DFT results

r²SCAN predicts that MgZn2-type ScRu₂ has a cell volume per atom of 16.1 Å³/atom.
r²SCAN predicts that trigonal B2 Li3 O6 Sc1 [#147] has a cell volume per atom of 9.4 Å³/atom. In experiments on B2 Li3 O6 Sc1 (P21/c), the volume is 9.69 Å³/atom (293 K, diffraction).
r²SCAN predicts that hexagonal YCuSn intermetallic [#186] has a cell volume per atom of 21.5 Å³/atom.
rev-vdW-DF2 predicts that orthorhombic cesium copper sulfide CsCu₂S₂ [#58] has a cell volume per atom of 22.5 Å³/atom.
PBE predicts that ScCuSi [Pnma] has a cell volume per atom of 15.8 Å³/atom.
r²SCAN gives cubic rhenium arsenide Re₃As₇ [#229] a cell volume per atom of 17.0 Å³/atom. In experiments on it, the volume is 16.55 Å³/atom (diffraction).
optB86b-vdW predicts that tetragonal AgAuCl₄ (silver tetrachloroaurate) [#82] has a cell volume per atom of 26.9 Å³/atom. When AgAuCl4 (C2/c) is measured, the volume is 24.88 Å³/atom (diffraction).
r²SCAN+rVV10 gives Na2PbS2 [P-3m1] a cell volume per atom of 24.1 Å³/atom.
r²SCAN gives rhombohedral CaSnO₃ (calcium stannate) [#161] a cell volume per atom of 12.6 Å³/atom. Measurements on CaSnO3 (Pm-3m) find a volume of 10.97 Å³/atom (diffraction).
HSE06 gives MgGa2N2 [P63/mmc] a cell volume per atom of 11.6 Å³/atom.
r²SCAN gives monoclinic Na₂TeO₃ (sodium tellurite) [#9] a cell volume per atom of 14.8 Å³/atom. Experimentally, Na2TeO3 (P21/c) has a volume of 14.67 Å³/atom (diffraction).
rev-vdW-DF2 gives tetragonal lithium strontium bismuth iodide LiSrBi₂I [#129] a cell volume per atom of 30.8 Å³/atom.
r²SCAN predicts that monoclinic Ag2 Na1 O4 Sb1 [#13] has a cell volume per atom of 13.4 Å³/atom.
r²SCAN+rVV10 predicts that monoclinic Ge3 K2 O7 [#15] has a cell volume per atom of 12.5 Å³/atom.
r²SCAN gives cubic palladium hydride Pd₃H₄ [#221] a cell volume per atom of 8.8 Å³/atom.
rev-vdW-DF2 gives monoclinic Br2 Cl1 I1 [#11] a cell volume per atom of 32.4 Å³/atom.
r²SCAN+rVV10 predicts that perovskite potassium copper fluoride [#140] has a cell volume per atom of 13.0 Å³/atom. Experimentally, it has a volume of 13.48 Å³/atom (diffraction).
r²SCAN+rVV10 gives monoclinic yttrium cadmium chloride Y₄CdCl₁₂ [#12] a cell volume per atom of 32.0 Å³/atom.
r²SCAN gives CaMg2GaN3 [P63mc] a cell volume per atom of 12.6 Å³/atom.
LDA gives rhombohedral BiFeO₃ (bismuth ferrite) [#161] a cell volume per atom of 11.6 Å³/atom. Experiment gives it a volume of 12.36 Å³/atom (296 K, diffraction).
r²SCAN gives trigonal rubidium thallium vanadium oxide Rb₉Tl₇V₈O₂₈ [#156] a cell volume per atom of 18.9 Å³/atom.
r²SCAN predicts that tetragonal zirconium copper hydride Zr₂CuH [#119] has a cell volume per atom of 15.2 Å³/atom.
PBEsol predicts that cubic La₆LuGa intermetallic [#225] has a cell volume per atom of 30.2 Å³/atom.
r²SCAN+rVV10 predicts that orthorhombic rubidium gold oxide RbAuO₂ [#63] has a cell volume per atom of 20.6 Å³/atom. Experimentally, it has a volume of 20.89 Å³/atom (diffraction).